Compound  Symmetry  measured  Functional  Remark  Result
Ba2PCl  R-3m  -  PBE  doubtful: it includes the strain energy of another functional's geometry  ΔH_f -1.71 eV per atom
cubic BaZrO3  Pm-3m  band gap = 4.97 eV (powder, 295 K, diffuse reflectance)  HSE06  -  theoretical max. energy gap near E_F 4.733 eV; theoretical energy separation between the highest filled and lowest empty states 4.733 eV